Simulation summary

1. rutile SnO2: PBE (remark: doubtful) ⟨ε∞⟩ 4.821, directionally averaged long-wavelength refractive index 2.196 [experiment: electronic permittivity = 3.9 (rutile), refractive index = 2.006 (rutile)]
2. CoScLiH5 (P4/nmm): PBE C33 83.95 GPa, C44 29.40 GPa, Poisson's ratio (Hill) 0.200, polycrystalline longitudinal sound velocity 5.875 km s⁻¹, vt (polycrystal) 3.599 km s⁻¹, Debye temperature from elastic wave velocities 582.6 K
3. W7Ta (P2/m), ε = -2.25% along [001], all other strain components zero: EAM (force field) strain energy 12.85 meV/atom, uniaxial tensile stress (negative in compression) -11.63 GPa
4. ZrHf3O8 (Pmm2), +3% strain applied along the [010] axis: SevenNet-l3i5 (machine-learned potential) strain energy 6.042 meV/atom, uniaxial tensile stress (negative in compression) 5.646 GPa
5. Tl16Co7Sc6 (I4/mmm): PBE unit-cell edge length a 9.538 Å, c 13.36 Å
6. Al2NP (P3m1): PBE C44 51.98 GPa, Poisson's ratio (Hill) 0.277, Vickers hardness HV from an empirical formula 8.780 GPa, polycrystalline longitudinal sound velocity 8.370 km s⁻¹, vt (polycrystal) 4.646 km s⁻¹, Debye temperature from elastic wave velocities 621.3 K
7. CSi9 (Imm2): PET-OMAD-S (machine-learned potential) Debye temperature from elastic wave velocities 621.3 K
8. CuI, ultrathin sheet: HSE06 calculated direct band gap 3.383 eV
9. BaI2 (R-3m): optB88-vdW cell volume per atom 49.3 Å³ per atom [experiment: BaI2 (Pnma): volume = 42.18 Å³/atom (diffraction)]
10. PbMgCa2Ge2 (P-4m2): r2SCAN (remark: doubtful) density of states within about 0.2 eV of the Fermi energy 0.167 states/eV per atom
11. W2GeSi3 (Amm2), (001)-plane biaxial strain: -2.25%: PBEsol unit-cell edge length a 4.466 Å, cell parameter along the b axis 4.467 Å, c 7.990 Å, D_calc 10.93 g/cm³, average nearest-neighbour interatomic distance 2.581 Å, smallest first-neighbour distance of silicon 2.568 Å
12. SnCd4SeTe4 (P4mm): LDA (remark: doubtful: the cell's symmetry or starting geometry may have kept it from a lower structure) cell volume per atom 24.7 Å³ per atom